{"compound": "Co1 Ir5", "space_group": "#65", "method": "PBEsol+DMFT", "largest local d moment surviving at long times in the paramagnet [μB]": 0.373, "highest instantaneous on-site magnetic moment of the d electrons [μB]": 1.554, "effective mass enhancement": 1.174}
{"compound": "Au2 Ga2 Pd3", "space_group": "#12", "method": "PET-OMat-S (machine-learned potential)", "mean atomic volume [A^3/atom]": 17}
{"compound": "Al3 Co1 Ir8 Ti4", "space_group": "#123", "system": "P = 8 GPa", "method": "HSE", "mean atomic volume [A^3/atom]": 14}
{"compound": "Pd8 W1", "space_group": "#139", "method": "GGA-PBEsol", "mean atomic volume [A^3/atom]": 15}
{"compound": "Mn", "space_group": "#225", "system": "P = 10 GPa", "method": "WC", "density of states within about 0.2 eV of the Fermi energy [states/eV per atom]": 1.388, "mean Fermi speed [10⁵ m/s]": 4.237, "H − H(P63/mmc) [meV per atom]": 21.16}
{"compound": "MgCd2Zn3Te6", "space_group": "Cm", "method": "evGW0@r2SCAN", "calculated minimum direct band gap [eV]": 2.180}
{"compound": "AlBSb2", "space_group": "R3m", "method": "DFT-LDA", "remark": "doubtful: so small a gap may close between the k-points", "calculated band gap [eV]": 0.0}
{"compound": "Ba3 Hf1 Mn2 O9", "space_group": "#164", "method": "HSE", "calculated minimum direct band gap [eV]": 2.794, "max. atomic spin moment m_s [μB]": 2.937}
{"compound": "Al2 C6 Cl10 N2 S4", "space_group": "#2", "system": "+2% strain along [001], no Poisson relaxation", "method": "rVV10", "E_strain [meV per atom]": 0.626, "stress along the uniaxial loading direction (positive for tension) [GPa]": 0.457}
{"compound": "1T-SiTe₂", "system": "ε_[112̄0] = +3%, uniaxial", "method": "HSE06+D3(BJ)", "remark": "doubtful: the k-mesh, or the interpolation on it, may be too coarse", "density of states within about 0.2 eV of the Fermi energy [states/eV per atom]": 0.324, "mean Fermi speed [10⁵ m/s]": 5.193}
{"compound": "LuSeO3F", "space_group": "P-1", "system": "-0.5% biaxial strain in the (001) plane", "method": "GGA-PBEsol", "harmonic mean of the directional hole effective masses [m0]": 1.951}
{"compound": "chalcopyrite AgAlSe2", "space_group": "I-42d", "system": "-1% biaxial strain in the (001) plane", "method": "HSE", "calculated band gap [eV]": 2.3, "measured": "unstrained AgAlSe2 (I-42d): band gap = 2.7 eV (powder, diffuse reflectance)"}
{"compound": "Cu2ZnGaTe4", "space_group": "C2", "method": "r2SCAN+SOC", "remark": "doubtful: it includes the strain energy of another functional's geometry", "total energy with respect to the I4̄2m-ordered phase [meV per atom]": -0.446}
{"compound": "In4 Ir1 Sc5", "space_group": "#123", "method": "WC", "calculated band gap [eV]": 0.0}
{"compound": "Ga2 Ir1 Zr5", "space_group": "#139", "method": "GGA-PBEsol", "remark": "without LO-TO splitting", "maximum zone-center phonon frequency (no LO-TO splitting) [1/cm]": 227}
{"compound": "Al3 In1 S1 Te5", "space_group": "#8", "system": "P = 1.5 GPa", "method": "r²SCAN", "calculated minimum direct band gap [eV]": 0.897}
{"compound": "Al6 Ta1 V1", "space_group": "#65", "system": "(010) in-plane biaxial strain of +2%", "method": "vdW-DF-cx", "density of states within about 0.4 eV of the Fermi energy [states/eV per atom]": 0.255}
{"compound": "C1 N1 Nb2", "space_group": "#164", "system": "+1.5% biaxial (101̄0) strain at constant perpendicular cell length", "method": "PET-OMat-S (machine-learned potential)", "E_strain [meV per atom]": 10.61, "average in-plane stress (σ_xx + σ_yy)/2 (tensile > 0) [GPa]": 9.863}
{"compound": "CO2", "space_group": "Cmce", "method": "r²SCAN", "remark": "doubtful: it includes the strain energy of another functional's geometry", "energy relative to the Pbcn phase [meV per atom]": -4.06}
{"compound": "Cu4 Ge2 S1 Se4 Te1", "space_group": "#8", "method": "HSE", "calculated band gap [eV]": 0.9}
{"compound": "Cr2 Mn1", "space_group": "#12", "system": "(010) in-plane biaxial strain of -3%", "method": "r²SCAN", "longest Cr–X distance (X = first-shell neighbor) [Å]": 2.412, "(010) out-of-plane strain [%]": 2.330}
{"compound": "Li2 S3 Se1 Ta2", "space_group": "#156", "method": "r²SCAN", "harmonic mean of the directional hole effective masses [m0]": 0.585, "polycrystalline shear modulus in the Voigt-Reuss-Hill approximation [GPa]": 61.32, "Hill Young's modulus E_H [GPa]": 149.0, "C11 [GPa]": 206.0, "C12 [GPa]": 52.41}
{"compound": "Sc5GaTe4", "space_group": "I4/m", "system": "at 2 GPa", "method": "GGA-PBEsol", "mean atomic volume [A^3/atom]": 23}
{"compound": "Cd3 S6 Te2 Zn5", "space_group": "#156", "method": "r2SCAN+D3(BJ)-ATM", "remark": "doubtful: it includes the strain energy of another functional's geometry", "heat of formation [eV per atom]": -0.8}
{"compound": "FeS2I", "space_group": "C2/m", "system": "+4.5% biaxial strain in the (001) plane", "method": "r²SCAN", "net spin moment [Bohr magnetons per atom]": 0.0}
{"compound": "Ba2 Bi1 Br1", "space_group": "#166", "method": "HSE", "mean atomic volume [A^3/atom]": 44}
{"compound": "anti-CdI2-type Ta₂C", "system": "(101̄0) in-plane biaxial strain of -4.5%", "method": "GGA-PBEsol", "density of states within about 0.2 eV of the Fermi energy [states/eV per atom]": 0.261, "E_strain [meV per atom]": 101.3, "average in-plane stress (σ_xx + σ_yy)/2 (tensile > 0) [GPa]": -27.88}
{"compound": "Pb2SnS2Te", "space_group": "I4/mmm", "method": "PET-MAD-S 1.6 (machine-learned potential)", "remark": "without LO-TO splitting", "maximum zone-center phonon frequency (no LO-TO splitting) [1/cm]": 173}
{"compound": "SbOBr", "space_group": "P4/nmm", "method": "HSE06+D3", "energy at which optical absorption first reaches 10 per micrometre [eV]": 3.861, "R at 589 nm [%]": 19.60, "refractive index at 589 nm": 2.589, "extinction coefficient κ (λ = 589 nm)": 0.000, "refractive index at 193 nm": 2.296, "extinction coefficient κ (λ = 193 nm)": 2.315}
{"compound": "Mg1 S2 Sc1", "space_group": "#166", "method": "HSE12s", "mean atomic volume [A^3/atom]": 17}
{"compound": "C₆H₆N₂O₂Te", "space_group": "#2", "system": "P = 1 GPa", "method": "DSH", "calculated band gap [eV]": 4.0}
{"compound": "Al1 Cu2 In5 P4 S4", "space_group": "#121", "method": "HSE", "calculated band gap [eV]": 1.4}